compound, space group, theory, remark, result, observed
Cs6NbP4, P63mc, r²SCAN+rVV10, -, mean Bader atomic volume of cesium 40.1 Å³; mean Bader atomic volume of niobium 16.3 Å³; mean Bader atomic volume of phosphorus 41.3 Å³, -
Mo2AlSi3, "P4mm, tetragonal", r2SCAN, -, Mo 4d projected DOS at the Fermi level (states/eV per Mo atom) 1.06; Al 3p projected DOS at the Fermi level (states/eV per Al atom) 0.11; Si 3p projected DOS at the Fermi level (states/eV per Si atom) 0.070, -
CaRe3(OH)3S4·3H2O, "P-3, trigonal", r²SCAN+rVV10, -, linear pressure coefficient of Eg 8.8 meV/GPa; calculated derivative of the band gap with respect to ln V -0.37 eV; calculated change in the smallest direct energy gap per unit volumetric strain -0.43 eV; B 42.1 GPa, -
Ra2AmReO6, "Fm-3m, cubic", r2SCAN, -, Ra 6d projected DOS at the Fermi level (states/eV per Ra atom) 0.039; Am 6d projected DOS at the Fermi level (states/eV per Am atom) 0.069; Am 5f projected DOS at the Fermi level (states/eV per Am atom) 0.65; Re 5d projected DOS at the Fermi level (states/eV per Re atom) 0.85; O 2p projected DOS at the Fermi level (states/eV per O atom) 0.10, -
LaAu6Al, P4/mmm, r2SCAN, -, CIELAB lightness 82; redness (a*) 1; yellowness (b*) 7; chroma in the CIE L*a*b* colour space 7, -
Bi6ZnO8(SO4)2, "C2, monoclinic", r²SCAN shifted to the HSE06 gap, -, "refractive index at 589 nm in a direction 5° from the a axis 2.06; index of refraction for b-polarized light (589 nm) 2.13; n (λ = 589 nm, E nearly ⊥ ab) 2.17", -
SnSeS, "P6_3mc, hexagonal", HSE06, -, calculated smallest valence-to-conduction band separation at the same k-point 1.79 eV; calculated band gap with SOC 1.32 eV; calculated lowest direct energy gap with spin–orbit effects 1.76 eV, "SnSeS (alloy, P-3m1): band gap 1.59 eV (nanostructure, diffuse reflectance)"
C12H10Cl2CuN2O5, "P-1, triclinic", r²SCAN+rVV10, -, net magnetization 0.03 μB per atom, -
Na2LaScTe4, "P2/m, monoclinic", r²SCAN + SOC, -, spin-orbit split-off energy 0.84 eV; spin splitting ΔEVB 0.00 meV; spin-splitting coefficient αVB 0.00 eV Å; spin splitting of the conduction band 0.00 meV; spin-splitting coefficient αCB 0.00 eV Å, -
HgRhPuO6, "P-31c, trigonal", r2SCAN, -, energy above the hull (EAH) 121 meV atom⁻¹; cohesive energy (E_coh) 4.39 eV/atom; density 8.90 g/cm³; ΔEf with SOC -1.546 eV/atom, -
CaSn4Se5, Immm, r²SCAN+rVV10, -, effective electron mass in the b direction 0.10 m₀; electron effective mass along c 0.31 m₀; a-axis electron effective mass 0.41 m₀, -
Rb2Cu2MnCl6, "C2/m, monoclinic", r²SCAN+U+rVV10, -, "m*h,b 3.3 m₀; hole effective mass at 5° from the a axis 6.2 m₀; mh at 5° to the (001) plane normal 22 m₀", -
Ca2RuIrO6, C2/m, HSE06, -, calculated smallest valence-to-conduction band separation at the same k-point 1.63 eV, -
Ba2PtSi, "P2_1/m, monoclinic", r2SCAN, -, cell volume per atom 31.3 A^3/atom, -
Li8Zn2Ge3, "R-3c, rhombohedral", r2SCAN, -, bare intraband plasma frequency ħω_p 2.64 eV; smallest principal Drude plasma energy ħω_p 1.40 eV; lowest plasmon energy 0.89 eV; width of the transparent window on the high-energy side of the plasmon 0.00 eV; solar absorptance αs (opaque) 57 %; daylight transmittance of a 10 nm film 21 %, -
RuIrGa2, Fm-3m, r2SCAN, -, elastic constant C11 399 GPa; elastic constant C12 160 GPa; elastic constant C44 108 GPa, -
Ca4PuTe5, "I4/mmm, tetragonal", r²SCAN+rVV10, -, free-carrier plasma frequency 0.92 eV; √⟨v_F²⟩ 2.49 ×10⁵ m/s; product of electrical resistivity ρ and carrier mean free path λ 151 ×10⁻¹⁶ Ω m²; lowest free-carrier plasma energy 0.64 eV; maximum plasma frequency 1.03 eV; product of bulk resistivity and mean free path (ρ0λ) along the optimal axis 116 ×10⁻¹⁶ Ω m², -
LaAgAu2, "Pmmn, orthorhombic", r2SCAN, -, closest Ag–Au contact distance 2.90 Å; closest La–Au contact distance 3.11 Å, -
Sr5Zn4Ga, "P4/mmm, tetragonal", r2SCAN, "metallic, and in good metals electrons carry most of the heat", Pugh's ductility index (B/G) 1.50; longitudinal wave speed cL 3.55 km s⁻¹; transverse elastic wave velocity vt 2.11 km s⁻¹; average acoustic velocity 2.34 km s⁻¹; Debye temperature θD 226 K; glass limit of κ_lat 0.46 W m⁻¹ K⁻¹, -
Ruddlesden-Popper Sr3Co2O7, -, r2SCAN, -, Curie temperature (Tc) 634 K; magnetic transition temperature from mean-field theory (MFT) 1220 K; Weiss temperature 1220 K; spin-wave bandwidth 545 meV, -
HfZrNi4Ga2, "P-6m2, hexagonal", r2SCAN, -, CIELAB lightness 72; redness (a*) -3; yellowness (b*) -3; chroma in the CIE L*a*b* colour space 5, -
PbMn2SnO6, "R3, rhombohedral", r²SCAN+U shifted to the HSE06 gap, -, calculated onset–gap separation (E_onset − E_gap) 0.15 eV; lowest photon energy with direct absorption coefficient α_dir ≥ 10 μm⁻¹ 1.91 eV; direct absorption coefficient at 589 nm 20 per μm; photovoltaic efficiency limit of a 0.5 μm film from direct optical transitions 25.3 %, -
Ag5AlCl8, "I-4m2, tetragonal", r²SCAN+rVV10, -, density of states effective mass for electrons 0.50 m₀; effective density of states in the conduction band at 300 K 8.8e+18 per cm³; spacing of the two lowest CBs 1.69 eV; hole effective mass 2.4 m₀; density of states effective mass of holes 6.5 m₀; NV (300 K) 4.2e+20 per cm³, -
Zr4CoBi, "P2_1/m, monoclinic", r2SCAN, -, real part of the relative permittivity at 633 nm 7.1; ε2 at 633 nm 22, -